Simulation summary

Formula & Space group & Case & Theory & Remark & Result & experiment \\
\hline
orthorhombic Sn₄O₅F₆ & Cmmm & - & HSE06 & - & computed bandgap 2.77 eV & - \\
KNa2NiO2 & I4/mmm & - & r2SCAN & the magnetic order is undecided & largest site-resolved magnetic moment 0.80 μB; μ0M 0.00 T; ferromagnetic stabilization energy relative to the lowest competing magnetic order 0.0 meV per magnetic atom & - \\
triclinic CoPd₂ZrO₆ & P1 & - & r2SCAN & - & computed bandgap 0.27 eV & - \\
rhombohedral Co₃Al₄ & R3̄m & - & r2SCAN & - & modulus of rigidity 94 GPa; E 228 GPa & - \\
cubic Mg₂CoCu₃ & P4̄3m & - & r2SCAN & - & volume per atom 13.9 Å^3/atom & - \\
orthorhombic FeGaO3 & Pna21 & - & r2SCAN & - & bulk elastic modulus 192 GPa & bulk modulus 226 GPa (Pc2_1n) \\
FeIr3 & P63/mmc & (10-12) surface & r2SCAN & - & WF 4.98 eV & - \\
tetragonal Sr₂TeO₅ & I4/mcm & - & r2SCAN & - & computed bandgap 2.65 eV & - \\
cubic K₈Os₃Nb₅O₂₄ & Pm3̄m & - & r²SCAN, by a search for non-collinear orders & - & net moment μ_net with unconstrained spin directions 0.00 μB per formula unit & - \\
MnGe & P63/mmc & - & r²SCAN+DMFT at 600 K with a fixed double counting, paramagnetic & - & DMFT spectral gap in the paramagnetic state 0.0 eV; DMFT instantaneous local magnetic moment 3.14 μB; long-lived local magnetic moment (DMFT) 2.85 μB & MnGe (P213): band gap 0 eV (a metal, no gap) \\
orthorhombic InTiF₄ & Cmcm & - & r²SCAN+U & the magnetic order is undecided & largest site-resolved magnetic moment 0.70 μB; μ0M 0.12 T; Fermi-level spin polarization magnitude 24 % & - \\
tetragonal MnNH & P4/nmm & - & r²SCAN+rVV10 & - & bulk elastic modulus 44 GPa & - \\
Ca2Ru3Ir2B4 & Fmmm & - & r²SCAN+DMFT at 600 K with a fixed double counting, paramagnetic & - & DMFT spectral gap in the paramagnetic state 0.0 eV; correlation-induced mass enhancement calculated with DMFT 1.07; electronic specific heat coefficient γ per formula unit from dynamical mean-field theory 14.2 mJ/(mol K²); highest DMFT-calculated instantaneous local moment along the quantization axis 1.42 μB; largest long-time local moment (z component, paramagnetic DMFT) 0.09 μB & - \\
monoclinic Pd₅Ag₂Si₃ & Cm & - & r2SCAN & - & theoretical density 9.17 g/cm³; formation energy with respect to competing phases 46 meV/atom; E_coh 4.49 eV atom⁻¹; density of states at the Fermi energy 0.23 per eV per atom & - \\
monoclinic TiNi₂Si₂Bi & Pm & - & r2SCAN & the magnetic order is undecided & largest site-resolved magnetic moment 0.22 μB; μ0M 0.00 T; Fermi-level spin polarization magnitude 1 %; ferromagnetic stabilization energy relative to the lowest competing magnetic order 0.0 meV per magnetic atom & - \\
orthorhombic Cs₂BaTiSe₅ & Pnma & - & rev-vdW-DF2 & - & magnetization M 0.00 Bohr magnetons per atom & - \\
α-Zn₂V₂O₇ & - & - & r2SCAN & - & computed bandgap 2.80 eV & - \\
cubic BiTiO₃ & Fd3̄m & - & r²SCAN+U+rVV10 & - & formation energy from the elements -2.40 eV atom⁻¹ & - \\
orthorhombic CoGaAl & Cmmm & - & r2SCAN & - & magnetization M 0.00 Bohr magnetons per atom & - \\
tetragonal CuHfF₂ & I4̄ & - & r2SCAN & the magnetic order is undecided & largest site-resolved magnetic moment 0.30 μB; μ0M 0.04 T; Fermi-level spin polarization magnitude 18 % & - \\
orthorhombic GeSeS₃ & Pna2₁ & - & r²SCAN+rVV10 & - & magnetization M 0.00 Bohr magnetons per atom & - \\
hexagonal FeRhO₃ & P6₃/mmc & - & r²SCANh & - & formation energy from the elements -1.36 eV atom⁻¹ & - \\
Ruddlesden-Popper Sr₃Cr₂O₇ & - & - & r2SCAN & - & magnetization M 0.00 Bohr magnetons per atom & - \\
rhombohedral Zn₄MoN₄ & R3̄m & - & r2SCAN & - & computed bandgap 0.00 eV & - \\
orthorhombic TiMnSi & Pnma & - & r2SCAN & - & formation energy from the elements -0.65 eV atom⁻¹ & - \\
monoclinic MgScZrN₃ & C2/m & - & r2SCAN & - & bulk elastic modulus 199 GPa & - \\
orthorhombic SmMo₂Fe₁₀ & Immm & - & r2SCAN & - & volume per atom 13.8 Å^3/atom & - \\
hexagonal Ca₃AlAs₃ & P6₃/m & - & G0W0 from r²SCAN (with r²SCAN's spin-orbit coupling added) & - & minimum vertical band gap from one-shot GW with spin-orbit coupling 2.28 eV; lowest direct bandgap relative to the fundamental bandgap (one-shot GW with spin-orbit interaction) 0.37 eV & - \\
monoclinic Sr₄NiO₅ & C2/m & - & r²SCAN+U & - & computed bandgap 2.20 eV & - \\
monoclinic LaScC₂ & Pm & - & r²SCAN+rVV10 & the magnetic order is undecided & magnetization M 0.09 Bohr magnetons per atom & - \\
orthorhombic NbF & Cmmm & - & r2SCAN & - & theoretical density 6.27 g/cm³; formation energy with respect to competing phases 500 meV/atom; E_coh 5.27 eV atom⁻¹; density of states at the Fermi energy 0.20 per eV per atom & - \\
tetragonal NiTaO₄ & I4₁md & - & r²SCAN+U & - & volume per atom 10.7 Å^3/atom & - \\